Calculated properties

Within GGA-PBEsol, NbNi$_8$ (I4/mmm, #139) ((100) biaxial strain, ε = +1.5%) is found to have a cell volume per atom of 11.2 Å^3/atom. Within PET-OMat-S (machine-learned potential), Nb$_5$WMn$_4$ (P4/mmm, #123) is found to have a VRH shear modulus G of 78.52 GPa, a Young's modulus (Voigt–Reuss–Hill average) of 209.6 GPa, a single-crystal elastic constant C11 of 366.3 GPa, a single-crystal elastic constant C12 of 129.2 GPa, a single-crystal elastic constant C13 of 136.2 GPa and a single-crystal elastic constant C33 of 362.5 GPa. Within r²SCAN, Pb$_4$Mg$_2$Se$_5$Te (P-3m1, #164) (in the unit cell of Pb$_4$Cd$_2$Se$_5$Te) is found to have a bulk modulus B$_0$ of 48 GPa. Experiment gives unstrained AuCu (alloy, Fm-3m) a bulk modulus of 163 GPa ((C11+2C12)/3 from measured elastic constants). AuCu (Pm-3m) (on the lattice of PdCu) was studied in r²SCAN, where its bulk modulus B$_0$ equals 251 GPa.